- CuCd(SeO3)2 (space group P21/c): optB86b-vdW spin moment of copper 0.59 μB
- filled skutterudite CeFe4P12 (space group Im-3): RPBE spin moment of cerium 0.00 μB
- TiBa₂Ge₂O₈ (space group Cmm2): PBE0 computed lowest direct bandgap 6.43 eV
- Ni₂YB₂C (space group I4/mmm): revPBE+D3 formation energy -0.5 eV atom⁻¹
- Au₃Hf (space group Pmmn): BLYP formation energy -0.5 eV atom⁻¹
- weissbergite (TlSbS₂) (space group P1̄), r2SCAN+rVV10 optimized structure: DFT-r2SCAN ε∞ 9.17 [experiment: electronic permittivity 10.732 (300 K, refractive index dispersion)]
- sillenite Bi₁₂GeO₂₀: r2SCAN+D3 elastic stiffness constant C33 137 GPa, elastic stiffness constant C44 27.9 GPa, elastic stiffness constant C66 27.9 GPa [experiment: C44 25.52 GPa]
- Ni₃B (space group Pnma): PBE0 formation energy -0.1 eV atom⁻¹ [experiment: formation enthalpy -88.9 kJ/mol (orthorhombic, 298 K)]
- C15 Co₂Zr: DFT-PBE total magnetic moment per atom 0.0 μ_B/atom
- LiMnPO4 (space group Pnma): r2SCANh formation energy -2.5 eV atom⁻¹
- rock-salt EuTe (space group Fm-3m): optB86b-vdW longitudinal sound velocity 3.23 km s⁻¹, shear wave velocity 1.93 km s⁻¹, Debye temperature 189 K [experiment: Debye temperature 189 K (NaCl type, from elastic constants)]
- tetragonal CsPb2Br5 (space group I4/mcm): HSEsol mean atomic volume 34 Å³ per atom